Task: estimate the HSE06 result for Mg2CdWO6 (P-1).
Answer: net magnetization 0.0 Bohr magnetons per atom

Q: What does HSE06 give for cubic scandium(III) nitride?
A: The net magnetization is 0.0 Bohr magnetons per atom.

Q: What does HSE06 give for Ba₅Sb₂O₂ (Pnma, no. 62)?
A: The net magnetization is 0.0 Bohr magnetons per atom.

Task: estimate the r²SCAN result for Zr₂CoNi₆ (C2/m, no. 12) (remark: the magnetic order is undecided).
Answer: net magnetization 0.3 Bohr magnetons per atom

Task: estimate the r²SCAN result for BaSnF6 (R-3).
Answer: net magnetization 0.0 Bohr magnetons per atom

Q: What does r²SCAN give for RuBe16Sn8Ge7As32 (P-4)?
A: The net magnetization is 0.0 Bohr magnetons per atom.

Q: What does r²SCAN+rVV10 give for Bi2InTe4 (R-3m)?
A: The net magnetization is 0.0 Bohr magnetons per atom.

Task: estimate the r²SCAN result for GdMgGa (P-62m) (remark: the magnetic order is undecided).
Answer: net magnetization 0.0 Bohr magnetons per atom

Task: estimate the r²SCAN result for BaSi₇P₁₀ (P1, no. 1).
Answer: net magnetization 0.0 Bohr magnetons per atom

Q: What does r²SCAN+rVV10 give for Rb4Zn3F10 (I4/mmm)?
A: The net magnetization is 0.0 Bohr magnetons per atom.

Task: estimate the r²SCAN+rVV10 result for Dy₃S₂Cl₅ (Pnma, no. 62) (remark: 4f moments left out).
Answer: net magnetization 0.0 Bohr magnetons per atom

Task: estimate the r²SCAN result for Ba₂₄HoSc₂₃O₆₀ (Pm, no. 6) (remark: 4f moments left out).
Answer: net magnetization 0.0 Bohr magnetons per atom

Task: estimate the r²SCAN result for BiMoO4 (P21/c).
Answer: net magnetization 0.2 Bohr magnetons per atom

Task: estimate the r²SCAN+rVV10 result for Ba6As3O2 (I4/mmm).
Answer: net magnetization 0.0 Bohr magnetons per atom

Q: What does HSE06 give for SmGG garnet (remark: 4f moments left out)?
A: The net magnetization is 0.0 Bohr magnetons per atom.

Q: What does r²SCAN give for CaPtGa₅ (P4/mmm, no. 123)?
A: The net magnetization is 0.0 Bohr magnetons per atom.

Task: estimate the r²SCAN result for MnSnTeO₆ (P321, no. 150) (remark: the magnetic order is undecided).
Answer: net magnetization 0.0 Bohr magnetons per atom
As measured, it has a saturation moment per atom of 0.5444 μB (chiral trigonal, MnSb2O6 type, powder, 2.5 K, pulsed-field magnetisation).

Task: estimate the r²SCAN+rVV10 result for CuGeAsTe (Pmn2₁, no. 31).
Answer: net magnetization 0.0 Bohr magnetons per atom

Task: estimate the r²SCAN result for MgIn2SnN4 (I-42m).
Answer: net magnetization 0.0 Bohr magnetons per atom

Q: What does r²SCAN give for Lu₂Se (P6₃/mmc, no. 194)?
A: The net magnetization is 0.4 Bohr magnetons per atom.

Q: What does r²SCAN+rVV10 give for Sc₃Zn₃N (Fd3̄m, no. 227)?
A: The net magnetization is 0.0 Bohr magnetons per atom.

Task: estimate the r²SCAN+rVV10 result for CsHg5Cl11 (C2/m).
Answer: net magnetization 0.0 Bohr magnetons per atom

Task: estimate the r²SCANh result for ordered Mg₀.₅Hg₀.₂₅Zn₀.₂₅Te₀.₀₆₂₅S₀.₉₃₇₅ (Cm, no. 8).
Answer: net magnetization 0.0 Bohr magnetons per atom

Task: estimate the r²SCAN result for LiBa₂ReN₄ (P2₁/m, no. 11).
Answer: net magnetization 0.0 Bohr magnetons per atom